TiPt2S3Se3 in Cm / r2SCAN+rVV10 (remark: doubtful: it includes the strain energy of another functional's geometry) / energy of formation -0.76 eV per atom
FH5Rb2Sn in I4mm, +2.25% uniaxial strain along [100], other dimensions held / HSE / onset of strong absorption (10 per μm) 5.554 eV / reflectance at 589 nm 6.009 % / refractive index at 589 nm 1.649 / extinction coefficient at 589 nm 0.000 / refractive index at 193 nm 2.113 / extinction coefficient at 193 nm 0.422
CaO6Pb2Ti in P4mm, on the lattice of BaTiPb2O6 / HSEsol / calculated band gap 1.27 eV
ordered ScAs0.5Sb0.5 in R-3m, +1.5% biaxial strain in the (10-10) plane, other dimensions held / HSE / calculated band gap 0.00 eV
CaLaRu4Ge4 in P4/mmm / HSE / density of states within about 0.2 eV of the Fermi level 0.318 states/eV per atom
CV2 in P-3m1 / MS0 / density of states within about 0.2 eV of the Fermi level 0.413 states/eV per atom / mean Fermi velocity 2.341 10⁵ m/s
FeB-type MnB in Pnma, -1.5% uniaxial strain along [010] / r²SCAN / net moment 1.02 μB per atom [lab value: unstrained MnB (Pnma): saturation moment per atom 0.97 μB (0 K)]
AmBrO, free-standing 2D crystal, +1.5% biaxial strain in its plane / GGA-PBEsol (remark: doubtful) / density of states within about 0.2 eV of the Fermi level 1.667 states/eV per atom / spin polarisation near the Fermi level 100 %
HfSe10Sn4 in P-3m1, -4.5% uniaxial strain along [1-100] / r2SCAN+D3(BJ) / energy relative to the unstrained cell 18.67 meV/atom / uniaxial stress, positive in tension -5.063 GPa
CoFeGeMo in F-43m / MACE-MPA-0 (machine-learned potential) / lowest optical phonon at the zone centre (negative if imaginary) 142.8 cm⁻¹
In2O3 in C2/m / GGA-PBEsol / volume 12.3 Å³ per atom [lab value: In2O3 (R-3c): volume 12.61 Å³/atom (diffraction)]
ordered BaSn0.75Ge2.25 in Cm, -0.8% uniaxial strain along [001] / r²SCAN / lattice constant a 11.52 Å / lattice constant b 11.38 Å / lattice constant c 8.535 Å / density 6.092 g/cm³ / mean distance to the nearest neighbour 2.824 Å / shortest distance from Ba to its first shell of neighbours 3.396 Å